DFT results

- AlTe in C2/m: hybrid DFT (HSE06) calculated minimum direct band gap 2.31 eV, calculated band gap with SOC 2.09 eV, calculated direct band gap with SOC 2.25 eV
- SrFe₂AsP in I4mm: hybrid DFT (HSE06) calculated minimum direct band gap 0.57 eV
- MgNb2O6 in Pbcn: hybrid DFT (HSE06) calculated minimum direct band gap 5.20 eV, calculated band gap with SOC 5.20 eV [observed: optical gap 4.2 eV (single crystal, 15 K, optical absorption edge)]
- YCuF6 in R-3: hybrid DFT (HSE06) calculated minimum direct band gap 4.35 eV
- NaTlFe₂Cl₈ in C2/m: hybrid DFT (HSE06) calculated minimum direct band gap 3.38 eV, calculated band gap with SOC 3.31 eV
- Mn₃O₄(OH)₂ in C2/m: hybrid DFT (HSE06) calculated minimum direct band gap 2.68 eV
- C6H4N6O8Pb3 in C2/c: hybrid DFT (HSE06) calculated minimum direct band gap 4.68 eV, calculated band gap with SOC 4.41 eV, calculated direct band gap with SOC 4.41 eV
- C₁₃H₁₂FNO₄ in P1̄: hybrid DFT (HSE06) calculated minimum direct band gap 3.61 eV, calculated band gap with SOC 3.59 eV
- Cs₂Cd₂SnTe₄ in C2/m: hybrid DFT (HSE06) calculated minimum direct band gap 1.82 eV, calculated band gap with SOC 1.44 eV, calculated direct band gap with SOC 1.78 eV
- bischofite (MgCl₂·6H₂O): r²SCAN+rVV10 calculated minimum direct band gap 5.56 eV
- InF₃ in R3̄c: GW (G0W0@r²SCAN) calculated minimum direct band gap 8.59 eV, VBM quasiparticle weight Z 0.80, QP renormalization factor Z_CBM 0.87, calculated band gap with SOC 8.56 eV, calculated direct band gap with SOC 8.58 eV [observed: band gap 8.2 eV]
- RbSrSbS₄ in P2₁/m: hybrid DFT (HSE06) calculated minimum direct band gap 3.08 eV, calculated band gap with SOC 3.08 eV, calculated direct band gap with SOC 3.08 eV
- KTl₃Ce₂Se₆ in C2/m: r²SCAN+rVV10 calculated minimum direct band gap 0.39 eV, calculated band gap with SOC 0.21 eV
- K3Li2PdF9 in P-3m1: hybrid DFT (HSE06) calculated minimum direct band gap 3.52 eV, calculated band gap with SOC 3.44 eV
- La₂ScRhO₆ in P2₁/c: hybrid DFT (HSE06) calculated minimum direct band gap 3.70 eV, calculated band gap with SOC 3.55 eV
- Ca3SbP in Pmma: hybrid DFT (HSE06) calculated minimum direct band gap 0.11 eV, calculated band gap with SOC 0.09 eV, calculated direct band gap with SOC 0.09 eV
- HfGeTe₄ in Cmc2₁: hybrid DFT (HSE06) calculated minimum direct band gap 0.87 eV, calculated band gap with SOC 0.65 eV, calculated direct band gap with SOC 0.73 eV [observed: optical gap 0.6 eV (assuming an indirect gap, at room temperature, from a Tauc plot of absorption)]
- Cs₂LiPdF₆ in C2/m: hybrid DFT (HSE06) calculated minimum direct band gap 2.56 eV
- Na3GaF6 in P21/c: hybrid DFT (HSE06) calculated minimum direct band gap 8.66 eV, calculated band gap with SOC 8.59 eV
- NiMn4O8 in C2/m: hybrid DFT (HSE06) calculated minimum direct band gap 3.12 eV
- LiTl(SeO₄)₂ in C2/m: DFT (r2SCAN) calculated minimum direct band gap 2.11 eV, calculated band gap with SOC 2.06 eV
- NpOAt in P4/nmm: hybrid DFT (HSE06) calculated minimum direct band gap 2.81 eV
- ordered Ba₁.₅Sr₀.₅MgSi₂O₇ in Cm: hybrid DFT (HSE06) calculated minimum direct band gap 6.41 eV, calculated band gap with SOC 6.27 eV
- SrPt₄P₆ in C2/c: GW (G0W0@r²SCAN) calculated minimum direct band gap 0.90 eV, VBM quasiparticle weight Z 0.78, QP renormalization factor Z_CBM 0.79, calculated band gap with SOC 0.77 eV, calculated direct band gap with SOC 0.92 eV